DFT results

[HSE06] monoclinic Ag₂Te₂Se (100) [C2/m], 13.8 Å film: computed bandgap = 0.0 eV
[HSE03] hexagonal Ni₃Sn [P6₃/mmc]: computed bandgap = 0.0 eV [expt.: band gap = 0 eV (a metal, no gap)]
[HSE06] monoclinic barium metaniobate (110) [C2/m], 10.8 Å film: computed bandgap = 5.4 eV [expt.: bulk BaNb2O6 (C2221): band gap = 3.77 eV (powder, diffuse reflectance)]
[PBEsol+DMFT] cubic MnFeAs (110) [F4̄3m], 7.7 Å film: computed bandgap = 0.0 eV
[HSE06] monoclinic La₃NiCu₃ (001) [C2/m], 14.5 Å film: computed bandgap = 0.0 eV
[HSE06] tetragonal Rh₅AgIn₄ (101) [P4/mmm], 9.4 Å film: computed bandgap = 0.0 eV
[HSE06] Y5Sc3As8 [R-3m]: computed bandgap = 0.0 eV
[LDA] monoclinic LiBaGaP₂ (100) [C2/m], 21.6 Å film: computed bandgap = 0.4 eV
[PBEsol] trigonal MgAuP (112̄0) [P3m1], 10.3 Å film: computed bandgap = 0.2 eV
[PBEsol] monoclinic CuGeSiP₃ [Cm]: computed bandgap = 0.0 eV
[PBEsol+DMFT] tetragonal FePt₂ (001) [I4/mmm], 11.3 Å film: computed bandgap = 0.0 eV
[HSE12s] monoclinic Pd₃Se₄ [C2/m]: computed bandgap = 0.0 eV
[B1WC] triclinic Ag₄Hg₂Sn₂Se₃S₅ [P1]: computed bandgap = 0.8 eV
[M08-SO] orthorhombic Cu₂CdHfS₄ [Fmm2]: computed bandgap = 4.7 eV
[LDA] rhombohedral NiSeS [R3̄m]: computed bandgap = 0.0 eV
[HSE06] Mg3VRh4 [R-3m]: computed bandgap = 0.0 eV
[HSE06+D3(BJ)] monoclinic Sb₄S₃Te₃ [P2/m], 2D slab, 1 layer: computed bandgap = 0.3 eV
[HSEsol] SnGeBi4Te8 [P2/m], sheet, 2 layers: computed bandgap = 0.9 eV
[r2SCAN] orthorhombic zinc silicon phosphide [Fdd2]: computed bandgap = 1.6 eV [expt.: ZnSiP2 (I-42d): band gap = 2.13 eV (77 K, pseudodirect or indirect, weak, E perpendicular to c, possibly defect-related, absorption)]
[HSE06] hexagonal TiFeAs [P6̄2m]: computed bandgap = 0.0 eV
[HSE06] monoclinic GeSi₂N₄ [P2₁/m]: computed bandgap = 5.3 eV
[HSE06] In2Bi2S2SeTe3 [Imm2]: computed bandgap = 0.0 eV
[PBEsol] tetragonal Zr₄Zn₃Al (110) [P4/mmm], 10.8 Å film: computed bandgap = 0.0 eV
[HSE06] Rb2TeO2F4, (110) film, about 10 Å thick ({10-10} on the underlying hexagonal axes): computed bandgap = 5.0 eV